Simulation summary

Formula, Space group, System, Theory, Remark, Result, experimental value
OsPtO4, Cmmm, "(010) surface, 12.9 Å film", RPBE, -, vacuum work function 6.0 eV, -
Al3Ni2Co, "P-3m1, no. 164", -, EAM (force field), -, mean atomic volume 11 Å³ per atom, -
GaSb(110) surface, -, t_film = 4.3 Å, PBE, doubtful: it includes the strain energy of another functional's geometry, specific surface energy 0.4 J/m², -
Ti5C2N3, "I4/mmm, no. 139", -, PET-OMat-S (machine-learned potential), -, B0 250 GPa, -
ZrTi2, P6/mmm, -, PBE, -, mean atomic volume 20 Å³ per atom, -
GaIn3Se3S, "Pm, no. 6", -, PBEsol+D3(BJ), doubtful: it includes the strain energy of another functional's geometry, heat of formation -0.5 eV atom⁻¹, -
Sc2Te3, -, sheet, revTPSS, -, EA 4.8 eV, -
GaSe, -, "sheet, under -0.8% of biaxial strain in its plane", HSE06@PBE, -, calculated max. energy gap near EF 3.167 eV; calculated electronic gap between occupied and empty levels 3.167 eV, -
α-quartz SiO2, P3121, "(0001) surface, 5.4 Å film", MACE-MPA-0 (machine-learned potential), -, specific surface energy 2.2 J/m², "SiO2 (quartz, P3121): mean surface energy 0.78 J/m² (powder)"
Mo2SSe3, "Pmn21, no. 31", "sheet, 2-layer stack", HSE06@PBE, -, calculated electronic band gap 1.6 eV, -
CaZn3Cu2, P6/mmm, -, vdW-DF-cx, -, heat of formation -0.2 eV atom⁻¹, -
Hg3ZnTe4, "P-43m, no. 215", -, PBEsol, -, B0 44 GPa, -
SnF2, P41212, "(001) surface, 8.5 Å film", LDA, -, calculated electronic band gap 4.0 eV, -
NiCoTiSi6, "Cm, no. 8", "Mn substituting for Ni, site fraction 1/4", LDA, -, "near-Fermi-level density of states (DOS, window half-width ≈ 0.4 eV) 0.406 states/eV per atom", -
Cd2SSe(11-20) surface, "R-3m, no. 166", t_film = 7.9 Å, PET-OMAD-S (machine-learned potential), -, specific surface energy 0.6 J/m², -
CaF2, Pnma, "(001) surface, 10.4 Å film", PBE0@PBE, -, calculated electronic band gap 9.3 eV, bulk CaF2 (Fm-3m): band gap 12.0 eV
SnPb4S4Se, "I4mm, no. 107", -, PBE, -, CBM effective mass 0.28 mₑ, -
GeBi2Sb2Te7, "P3m1, no. 156", "Sn substituting for Bi (site 2 of 2), site fraction 1/6", LDA, -, calculated electronic gap between occupied and empty levels 0.000 eV, -
In3As2Sb, "P3m1, no. 156", -, MACE-MPA-0 (machine-learned potential), -, mean atomic volume 32 Å³ per atom, -
orthorhombic CaCl2, Pnnm, "(001) surface, 4.1 Å film", r2SCAN, -, calculated minimum direct band gap 6.299 eV, "bulk CaCl2 (Pnnm): band gap 10.5 eV (single crystal, XPS and quantum yield)"
Ni6Co3RuFe2, "Cm, no. 8", -, AM05, doubtful: it includes the strain energy of another functional's geometry, heat of formation 0.1 eV atom⁻¹, -
ZnHg2S2Se, "P3m1, no. 156", -, HSEsol, -, calculated minimum direct band gap 0.318 eV, -
BiSb3TeSe5, -, sheet, HSE06, doubtful: it includes the strain energy of another functional's geometry, mixing enthalpy ΔH_mix with respect to BiSb3Te6 and BiSb3Se6 in the same 2D structure 18.02 meV/atom, -
Pb2SSe, "Cm, no. 8", -, r2SCAN, -, calculated electronic band gap 0.7 eV, "PbS0.5Se0.5 (alloy, Fm-3m): band gap 0.33 eV (300 K)"
Sn4CuAu3(100) surface, "C2/m, no. 12", t_film = 10.8 Å, PBEsol, -, specific surface energy 1.0 J/m², -
Si4SnGe3, P-43m, -, GFN1-xTB (tight binding), -, maximum zone-centre vibrational frequency of the computational cell 343.8 1/cm; mixing enthalpy with respect to F-43m SiSn and F-43m SiGe -83.19 meV/atom, -
Al2PSb, "P3m1, no. 156", -, MACE-MPA-0 (machine-learned potential), -, G_VRH 31.27 GPa; Young's modulus E in the Hill approximation 81.80 GPa; elastic stiffness constant C11 108.3 GPa; elastic stiffness constant C12 50.95 GPa; elastic stiffness constant C13 47.60 GPa; elastic stiffness constant C33 131.6 GPa, -
WNbSe4, "P-6m2, no. 187", -, LDA, -, "near-Fermi-level density of states (DOS, window half-width ≈ 0.4 eV) 0.404 states/eV per atom", -
m-HfO2, -, "Y substituting for Hf, site fraction 1/8", PBEsol, doubtful, net magnetic moment of the simulation cell (spin only) 0.180 μ_B; maximum local spin moment 0.023 μ_B, -
HfY2O5(001) surface, "Cmcm, no. 63", t_film = 5.4 Å, PBE, -, calculated minimum direct band gap 2.783 eV, -
TiZrSe4, "P2/m, no. 10", -, MACE-MPA-0 (machine-learned potential), doubtful: it includes the strain energy of another functional's geometry, heat of formation -1.2 eV atom⁻¹, -
Ge3Si3N8, "P-6, no. 174", "neutral N vacancy (next to 3 Ge), 28-atom supercell", PBE, -, average outward displacement of the defect's nearest neighbors -0.109 angstrom; maximum host-atom displacement 0.109 angstrom, -